Computed values

When tetragonal Ir2CdAl (P4/mmm) is calculated with PET-OMat-S (machine-learned potential), the elastic constant C44 is 101.7 GPa, the Poisson's ratio (Hill average) is 0.294, the longitudinal speed of sound in a polycrystal is 4.598 km/s, the transverse speed of sound in a polycrystal is 2.482 km/s and the elastic Debye temperature is 331.4 K.

We ran PET-OMAD-S (machine-learned potential) on tetragonal Ba2SrIn (P4mm) and found that its elastic constant C44 is 10.85 GPa, its Poisson's ratio (Hill average) is 0.222, its longitudinal speed of sound in a polycrystal is 2.347 km/s, its transverse speed of sound in a polycrystal is 1.402 km/s and its elastic Debye temperature is 129.3 K.

We ran SevenNet-0 (machine-learned potential) on tetragonal Na2SbO3F (I4mm) and found that its elastic constant C44 is 30.25 GPa, its Poisson's ratio (Hill average) is 0.281, its longitudinal speed of sound in a polycrystal is 5.869 km/s, its transverse speed of sound in a polycrystal is 3.240 km/s and its elastic Debye temperature is 450.4 K.

We ran SevenNet-0 (machine-learned potential) on tetragonal MgTi2Cr (P4/mmm) and found that its elastic constant C44 is 39.00 GPa, its Poisson's ratio (Hill average) is 0.340, its longitudinal speed of sound in a polycrystal is 6.385 km/s, its transverse speed of sound in a polycrystal is 3.146 km/s and its elastic Debye temperature is 408.6 K.

We ran PET-OMAD-S (machine-learned potential) on rhombohedral SrPd2Sb (R-3m) and found that its elastic constant C44 is 17.35 GPa, its Poisson's ratio (Hill average) is 0.283, its longitudinal speed of sound in a polycrystal is 3.679 km/s, its transverse speed of sound in a polycrystal is 2.025 km/s and its elastic Debye temperature is 235.4 K.

We ran PET-MAD-S 1.6 (machine-learned potential) on tetragonal Mg2Cd2ZnTe5 (I-4m2) and found that its elastic constant C44 is 19.90 GPa, its Poisson's ratio (Hill average) is 0.332, its longitudinal speed of sound in a polycrystal is 3.429 km/s, its transverse speed of sound in a polycrystal is 1.719 km/s and its elastic Debye temperature is 178.7 K.

When MgZnPb2As4 (I-4) is calculated with PET-OMat-S (machine-learned potential), the elastic constant C44 is 26.76 GPa, the Poisson's ratio (Hill average) is 0.306, the longitudinal speed of sound in a polycrystal is 3.469 km/s, the transverse speed of sound in a polycrystal is 1.835 km/s and the elastic Debye temperature is 198.8 K.

We ran SevenNet-l3i5 (machine-learned potential) on tetragonal ZrPtO4 (I4_1md) and found that its elastic constant C44 is 64.73 GPa, its Poisson's ratio (Hill average) is 0.367, its longitudinal speed of sound in a polycrystal is 6.090 km/s, its transverse speed of sound in a polycrystal is 2.789 km/s and its elastic Debye temperature is 403.7 K.

When tetragonal Rb2LiOCl (P4/mmm) is calculated with PET-MAD-S 1.6 (machine-learned potential), the elastic constant C44 is 9.96 GPa, the Poisson's ratio (Hill average) is 0.269, the longitudinal speed of sound in a polycrystal is 3.961 km/s, the transverse speed of sound in a polycrystal is 2.227 km/s and the elastic Debye temperature is 256.4 K.

We ran DFT (PBEsol) on tetragonal TaRu5Si4 (P4/mmm) and found that its elastic constant C44 is 68.88 GPa, its Poisson's ratio (Hill average) is 0.345, its longitudinal speed of sound in a polycrystal is 6.274 km/s, its transverse speed of sound in a polycrystal is 3.051 km/s and its elastic Debye temperature is 435.1 K.

When Ti3AlCN MAX phase (P-3m1) is calculated with PET-OMAD-S (machine-learned potential), the elastic constant C44 is 122.6 GPa, the Poisson's ratio (Hill average) is 0.209, the longitudinal speed of sound in a polycrystal is 8.321 km/s, the transverse speed of sound in a polycrystal is 5.045 km/s and the elastic Debye temperature is 723.9 K. Experiment gives Ti3AlCN (312 MAX phase, P63/mmc) a Poisson's ratio of 0.21 and a longitudinal speed of sound of 9092 m/s. Experiment gives Ti3AlCN (alloy, P63/mmc) a transverse speed of sound of 5.514 km/s (99% dense, resonant ultrasound spectroscopy) and a Debye temperature of 795 K (99% dense, from elastic constants, resonant ultrasound spectroscopy).

When trigonal Ga3Al3N4As2 (P3m1) is calculated with PET-OMat-S (machine-learned potential), the elastic constant C44 is 56.47 GPa, the Poisson's ratio (Hill average) is 0.274, the Vickers hardness (empirical estimate) is 8.787 GPa, the longitudinal speed of sound in a polycrystal is 6.322 km/s, the transverse speed of sound in a polycrystal is 3.526 km/s and the elastic Debye temperature is 477.5 K.

We ran MACE-MPA-0 (machine-learned potential) on LaNiAl4Ge2 (R-3m) and found that its elastic constant C44 is 31.59 GPa, its Poisson's ratio (Hill average) is 0.301, its longitudinal speed of sound in a polycrystal is 5.127 km/s, its transverse speed of sound in a polycrystal is 2.734 km/s and its elastic Debye temperature is 336.1 K.

When tetragonal Ti2ZrAl5 (I4/mmm) is calculated with EAM (force field), the elastic constant C44 is 15.19 GPa, the Poisson's ratio (Hill average) is 0.419, the longitudinal speed of sound in a polycrystal is 4.960 km/s, the transverse speed of sound in a polycrystal is 1.851 km/s and the elastic Debye temperature is 239.2 K.

When tetragonal ScSeF (P4/nmm) is calculated with PET-MAD-S 1.6 (machine-learned potential), the elastic constant C44 is 40.87 GPa, the Poisson's ratio (Hill average) is 0.312, the longitudinal speed of sound in a polycrystal is 5.617 km/s, the transverse speed of sound in a polycrystal is 2.933 km/s and the elastic Debye temperature is 394.4 K.

When trigonal KLiBe2Sb2 (P-3m1) is calculated with PET-OMAD-S+D3(BJ) (machine-learned potential), the elastic constant C44 is 21.67 GPa, the Poisson's ratio (Hill average) is 0.244, the longitudinal speed of sound in a polycrystal is 4.404 km/s, the transverse speed of sound in a polycrystal is 2.562 km/s and the elastic Debye temperature is 312.0 K.

We ran DFT (PBEsol) on cubic LiTaOsSi (F-43m) and found that its elastic constant C44 is 144.3 GPa, its Poisson's ratio (Hill average) is 0.297, its longitudinal speed of sound in a polycrystal is 5.361 km/s, its transverse speed of sound in a polycrystal is 2.882 km/s and its elastic Debye temperature is 400.8 K.

When rhombohedral AlB4N4P (R3m) is calculated with PET-OMat-S (machine-learned potential), the elastic constant C44 is 150.8 GPa, the Poisson's ratio (Hill average) is 0.226, the Vickers hardness (empirical estimate) is 24.95 GPa, the longitudinal speed of sound in a polycrystal is 11.93 km/s, the transverse speed of sound in a polycrystal is 7.100 km/s and the elastic Debye temperature is 1172 K.

We ran PET-OMAD-S (machine-learned potential) on trigonal BaTa2O6 (barium metatantalate) (P-31m) and found that its elastic constant C44 is 37.08 GPa, its Poisson's ratio (Hill average) is 0.306, its longitudinal speed of sound in a polycrystal is 4.640 km/s, its transverse speed of sound in a polycrystal is 2.455 km/s and its elastic Debye temperature is 327.9 K.

When tetragonal Co2TaSi3 (P-4m2) is calculated with PET-OMat-S (machine-learned potential), the elastic constant C44 is 27.98 GPa, the Poisson's ratio (Hill average) is 0.374, the longitudinal speed of sound in a polycrystal is 5.685 km/s, the transverse speed of sound in a polycrystal is 2.552 km/s and the elastic Debye temperature is 355.4 K.

When rhombohedral CdBe4S4Se (R3m) is calculated with PET-MAD-S 1.6 (machine-learned potential), the elastic constant C44 is 35.33 GPa, the Poisson's ratio (Hill average) is 0.272, the longitudinal speed of sound in a polycrystal is 6.221 km/s, the transverse speed of sound in a polycrystal is 3.484 km/s and the elastic Debye temperature is 451.2 K.

We ran MACE-MPA-0 (machine-learned potential) on Zr4B2TeSe (P-6m2) and found that its elastic constant C44 is 107.8 GPa, its Poisson's ratio (Hill average) is 0.231, its longitudinal speed of sound in a polycrystal is 6.306 km/s, its transverse speed of sound in a polycrystal is 3.730 km/s and its elastic Debye temperature is 466.2 K.

When hexagonal Hf4ZnC2S (P-6m2) is calculated with MACE-MPA-0 (machine-learned potential), the elastic constant C44 is 84.66 GPa, the Poisson's ratio (Hill average) is 0.229, the longitudinal speed of sound in a polycrystal is 4.720 km/s, the transverse speed of sound in a polycrystal is 2.798 km/s and the elastic Debye temperature is 367.8 K.

We ran DFT (PBEsol) on Hg3S2Se (R3m) and found that its elastic constant C44 is 12.70 GPa, its Poisson's ratio (Hill average) is 0.378, its longitudinal speed of sound in a polycrystal is 3.139 km/s, its transverse speed of sound in a polycrystal is 1.389 km/s and its elastic Debye temperature is 156.6 K.

When trigonal CsAu3Te2 (P-3m1) is calculated with MACE-MPA-0 (machine-learned potential) (remark: doubtful: it relaxed to a cell whose proportions differ from the given one's by over 8%), the elastic constant C44 is 6.61 GPa, the Poisson's ratio (Hill average) is 0.364, the longitudinal speed of sound in a polycrystal is 1.543 km/s, the transverse speed of sound in a polycrystal is 0.714 km/s and the elastic Debye temperature is 70.45 K.

We ran PET-MAD-S 1.6 (machine-learned potential) on Ir3Ge (I4/mcm) and found that its elastic constant C44 is 88.97 GPa, its highest zone-centre vibration of the computed cell is 283.8 cm⁻¹, its Poisson's ratio (Hill average) is 0.312, its longitudinal speed of sound in a polycrystal is 4.568 km/s, its transverse speed of sound in a polycrystal is 2.390 km/s and its elastic Debye temperature is 328.5 K.

We ran PET-MAD-S 1.6 (machine-learned potential) on tetragonal Li2HgPbTe4 (I-42m) and found that its elastic constant C44 is 12.58 GPa, its highest zone-centre vibration of the computed cell is 351.5 cm⁻¹, its Poisson's ratio (Hill average) is 0.354, its longitudinal speed of sound in a polycrystal is 2.548 km/s, its transverse speed of sound in a polycrystal is 1.211 km/s and its elastic Debye temperature is 125.6 K.

We ran PET-OMat-S (machine-learned potential) on tetragonal Sr2HgP2 (I4/mmm) and found that its elastic constant C44 is 0.64 GPa and its Poisson's ratio (Hill average) is 0.366.

We ran PET-OMat-S (machine-learned potential) on tetragonal La2ScAg (P4mm) and found that its elastic constant C44 is 27.21 GPa, its Poisson's ratio (Hill average) is 0.264, its longitudinal speed of sound in a polycrystal is 3.067 km/s, its transverse speed of sound in a polycrystal is 1.738 km/s and its elastic Debye temperature is 188.3 K.

When trigonal Rh3P3I5F (P31m) is calculated with rVV10, the elastic constant C44 is 6.84 GPa and the Poisson's ratio (Hill average) is 0.323.

We ran MACE-MPA-0 (machine-learned potential) on tetragonal AlRuAs (P4/nmm) and found that its elastic constant C44 is 42.63 GPa, its Poisson's ratio (Hill average) is 0.269, its longitudinal speed of sound in a polycrystal is 5.304 km/s, its transverse speed of sound in a polycrystal is 2.984 km/s and its elastic Debye temperature is 390.1 K.

We ran DFT (LDA) on CsInH4 (F-43m) and found that its elastic constant C44 is 4.03 GPa, its Poisson's ratio (Hill average) is 0.251, its longitudinal speed of sound in a polycrystal is 2.408 km/s, its transverse speed of sound in a polycrystal is 1.388 km/s and its elastic Debye temperature is 170.8 K.